DFT results

| Compound | Space group | System | Functional | Calculated band gap Eg [eV] | observed |
|---|---|---|---|---|---|
| orthorhombic Li2SiSe2S | Cmc2_1 | - | HSE06 | 3.4 | - |
| C8O4Te2 | Pca21 | - | revPBE0+SOC | 2.8 | - |
| rhombohedral BaSr3O3 | R3m | - | HSE06 | 0.8 | - |
| MgZrN2 | I41/amd | - | r2SCAN | 1.0 | - |
| In2O3 | C2/m | on the lattice of Gd2O3 | HSE06 | 1.4 | unstrained In2O3 (Ia-3): band gap 2.89 eV |
| rhombohedral ordered ScP0.8Sb0.2 | R-3m | using the Y5P4Sb cell parameters | HSE06 | 0.0 | - |
| orthorhombic ordered TiCoSi0.5Ge0.5 | Pmc2_1 | Pmc21-ordered, unlike-pair fraction 25% | HSE06 | 0.0 | - |
| Sr2CdGeN | P21/m | - | HSE12s | 0.0 | - |
| GeS2 | P21/c | - | HSE06 | 3.5 | GeS2 (amorphous, glass): optical gap 3.2 eV (approximate) |
| tetragonal lithium gallium disulfide | I-42d | - | PBEsol | 3.0 | LiGaS2 (orthorhombic Pna21): band gap 4.15 eV (single crystal, optical absorption) |
| rhombohedral ordered Hg0.5Zn0.5S0.75Te0.25 | R3m | biaxial ε∥ = +1%, (11-20) plane | SOGGA | 0.0 | - |
| tetragonal AuGaTe2 | I4/mcm | - | HSEsol | 0.0 | - |
| tetragonal HfCrAl6 | P4/mmm | moments aligned in the same direction | PBEsol | 0.0 | - |
| orthorhombic AISe | Pmn2_1 | - | HSE06 | 0.0 | AgInSe2 (chalcopyrite, I-42d): band gap 1.24 eV (300 K) |
| tetragonal VMn2 | I4/mmm | - | OFR2 | 0.0 | - |
| orthorhombic ordered Sn0.5Si0.5O2 | Pmma | - | OFR2 | 2.4 | - |